Calculated properties

We ran rev-vdW-DF2 on Co2N (space group Pnnm) and found that its volume is 9 Å³ per atom. In the lab, it shows a volume of 9.52 Å³/atom (diffraction).

We ran HISS on SrNiRuGe2 (space group I-4m2) and found that its volume is 18 Å³ per atom.

We ran BEEF-vdW on WMo2STe2Se3 (space group Cm) and found that its volume is 24 Å³ per atom.

We ran r²SCAN on Pb3GeSn2 (space group P3m1) and found that its volume is 36 Å³ per atom.

When AgSn2 (space group I4/mcm) is calculated with HSE06, the volume is 24 Å³ per atom.

When NbSiAs (space group P4/nmm) (-3% biaxial strain in the (110) plane) is calculated with r²SCAN, the volume is 15 Å³ per atom. Measurements on unstrained NbSiAs (P4/nmm) find a volume of 16.04 Å³/atom (diffraction).

When Ir4Sn7Pb (space group P-43m) is calculated with HSE06, the volume is 22 Å³ per atom.

When YPO2S (space group P3m1) is calculated with r2SCAN+rVV10, the volume is 16 Å³ per atom.

We ran r²SCAN on Mg2Rh3In (space group Cmmm) (-2.25% uniaxial strain along [100]) and found that its volume is 15 Å³ per atom.

When ordered BeSe0.5Te0.5 (space group I-42d) is calculated with PBEsol, the volume is 19 Å³ per atom.

We ran r²SCAN on hcp Au (space group P6_3/mmc) and found that its volume is 18 Å³ per atom. When Au (P63/mmc) is measured, the volume is 17.77 Å³/atom (diffraction).

When V2MoO8 (space group Cmm2) is calculated with r²SCAN, the volume is 13 Å³ per atom. Experiment gives it a volume of 13.18 Å³/atom (diffraction).

We ran LDA on TiNb2Mo3 (space group Cmmm) and found that its volume is 16 Å³ per atom.

When RbLiSnCl6 (space group P312) (-1.6% biaxial strain in the (0001) plane) is calculated with HSE06, the volume is 30 Å³ per atom.

We ran HSE06 on Ag3AuS2 (space group R-3m) and found that its volume is 26 Å³ per atom. Experiment gives Ag3AuS2 (P4132) a volume of 19.13 Å³/atom (diffraction).

We ran B1WC on ZnMoO4 (space group I4_1/a) (at 4 GPa) and found that its volume is 10 Å³ per atom. Experimentally, ZnMoO4 (P-1) at ambient pressure has a volume of 14.27 Å³/atom (diffraction).